{"formula": "hexagonal BAlN2", "sg": "P-6m2, hexagonal", "xc": "PBE", "electron band mass [m_e]": 0.55}
{"formula": "anatase-type zirconia", "case": "+1.5% uniaxial strain along [001]", "xc": "HSE06@PBE", "theoretical E_g (direct) [eV]": 6.189, "experiment": "unstrained ZrO2 (monoclinic, P21/c): smallest direct gap 5.3 eV (electron energy loss spectroscopy)"}
{"formula": "orthorhombic AuAlF4", "sg": "Cmmm, orthorhombic", "xc": "PBE+D3(BJ)", "theoretical E_g (direct) [eV]": 0.816}
{"formula": "monoclinic ordered CsAl0.5Ga0.5S2", "sg": "C2, monoclinic", "case": "+2.4% biaxial strain in the (001) plane", "xc": "PBEsol", "strain energy E_s [meV/atom]": 2.122, "mean in-plane stress σ_∥ (positive = tensile) [GPa]": 0.588}
{"formula": "cubic ordered Tm2Mg0.5Hg0.5S4", "sg": "F-43m, cubic", "xc": "LDA", "atomic volume [A^3/atom]": 23.1}
{"formula": "rock salt scandium nitride", "xc": "PBE", "atomic volume [A^3/atom]": 11.5, "experiment": "volume 11.39 Å³/atom (diffraction)"}
{"formula": "MgZnSe2", "sg": "Cm", "xc": "PET-MAD-S 1.6 (machine-learned potential)", "atomic volume [A^3/atom]": 24.5}
{"formula": "ScAl5N6", "sg": "C2/m", "case": "+2% uniaxial strain along [010], other dimensions held", "xc": "PBEsol", "electron band mass [m_e]": 0.48}